DFT results

Within DFT-PBE, hexagonal Sr2Pd5Cd5 (space group P-6m2) (biaxial ε∥ = -1.2%, (0001) plane) is found to have an a-axis length of 5.680 angstrom, a lattice parameter c of 9.331 angstrom, a crystallographic density Dx of 8.086 g/cc, a mean nearest-neighbour (NN) spacing of 2.873 angstrom, a shortest Pd–X distance (X in the first shell) of 2.768 angstrom and a d_max from Pd to its first coordination shell of 2.907 angstrom. Within PET-OMat-S (machine-learned potential), tetragonal ZrTaSi2 (space group P4/mmm) is found to have a K0 of 135 GPa. B3 zinc monoxide was studied in GW (G0W0 from PBE), where its computed E_gap equals 1.6 eV. Experimentally, it has a band gap of 3.27 eV (zinc blende). trigonal Hf4Al2CN (space group P-3m1) (biaxial ε∥ = -2.4%, (0001) plane) was studied in PW91, where its computed E_gap equals 0.0 eV. Within PBE0@PBE, tetragonal LiBeAs (space group P4/nmm) (+1% uniaxial strain parallel to [100]) is found to have a computed direct gap Eg,dir of 2.539 eV. orthorhombic BPS4 (boron thiophosphate) (space group I222) was studied in PBEsol+D3(BJ) (remark: doubtful: it relaxed to a cell whose proportions differ from the given one's by over 8%), where its average volume per atom equals 19 A^3/atom. Experiment gives it a volume of 22.15 Å³/atom (diffraction). tetragonal HfW2N3 (space group I4/mmm) was studied in DFT-r2SCAN (remark: doubtful), where its formation energy from the elements equals -0.5 eV/atom. cubic ZrPtSi (space group F-43m) was studied in DFT-PBEsol, where its static dielectric constant κ equals 20.